DFT results

HfTaSi2 [Pmmm] by DFT (PBE) -> average DOS within approximately ±0.2 eV of the Fermi level 0.496 states/eV per atom, avg. Fermi velocity v_F 5.985 10⁵ m/s
Mn2Fe3 [Fmmm] by DFT (PBEsol) -> maximum distance from Fe to its first-shell neighbors 2.422 Å
anatase TiO2 [I41/amd], -1.5% biaxial strain in the (001) plane by CHGNet 0.3.0 (machine-learned potential) -> atomic volume 12 Å3/atom [observed: unstrained TiO2 (I41/amd): volume = 11.37 Å³/atom (298 K, diffraction)]
3R-WS2 [R3m] by rev-vdW-DF2 -> Hill shear modulus 42.31 GPa, aggregate Young's modulus Y (VRH) 102.5 GPa, elastic tensor component C11 244.4 GPa, elastic tensor component C12 54.64 GPa, elastic tensor component C13 13.82 GPa [observed: WS2 (P63/mmc): Young's modulus = 302.4 GPa (monolayer)]
KNa2AgO2 [I4mm] by r2SCAN meta-GGA -> harmonic mean of the directional hole effective masses 2.129 m_e, Hill shear modulus 7.87 GPa, aggregate Young's modulus Y (VRH) 22.24 GPa, elastic tensor component C11 73.95 GPa, elastic tensor component C12 13.53 GPa
CdHgS2 [P3m1] by r2SCAN meta-GGA -> lowest zone-center optical phonon frequency (negative if imaginary) 29.44 1/cm
Pb [Fm-3m] by DFT (PBE) -> compression modulus 40 GPa [observed: bulk modulus = 44.7 GPa (fcc, polycrystal)]
ScNbNi2 [Pm] by r2SCAN+rVV10 -> average DOS within approximately ±0.2 eV of the Fermi level 0.602 states/eV per atom, avg. Fermi velocity v_F 2.274 10⁵ m/s
BaZnSe2 [P3m1] by r2SCAN+rVV10 -> calculated energy band gap 0.9 eV
ordered Sn0.5Ge0.25Si0.25 [P3m1], 4.5 GPa by r2SCAN+D3(BJ) (remark: doubtful: the gap is so narrow that the bands may be crossed or inverted) -> calculated min. direct gap 0.118 eV
VNbO4 [I-4m2], antiferromagnetic order between adjacent (101) planes by DFT (PBEsol) -> maximum spin magnetic moment on a single atom 1.227 μ_B, energy difference E − E_FM (reference initialized as FM) 59.54 meV per V atom
wurtzite AlSb [P63mc] by WC -> atomic volume 29 Å3/atom [observed: AlSb (F-43m): volume = 28.86 Å³/atom (diffraction)]
hexagonal LiO [P63/mmc] by GW (G₀W₀@PBE) -> calculated min. direct gap 5.326 eV [observed: optical gap = 3.0 eV (powder, 295 K, UV/Vis diffuse reflectance)]
ScGaGeSiO7 [P1], biaxial ε_∥ = -3%, (001) plane by r2SCAN meta-GGA -> lowest zone-center optical phonon frequency (negative if imaginary) 106.2 1/cm, average high-frequency dielectric constant 3.472, long-wavelength refractive index n_∞ averaged over polarisation directions 1.863
LaYCuO4 [Aem2], biaxial ε_∥ = +2.4%, (010) plane by DFT (PBE) -> lattice parameter along the a axis 5.744 Å, unit cell dimension b 5.140 Å, c-axis length 12.96 Å, density 6.171 g/cm^3, average distance from each atom to its closest neighbor 2.115 Å, shortest La–neighbor distance in the first coordination shell 2.269 Å
Mg3FeF8 [Cmmm] by PBEsol+U -> CBM effective mass 0.52 m_e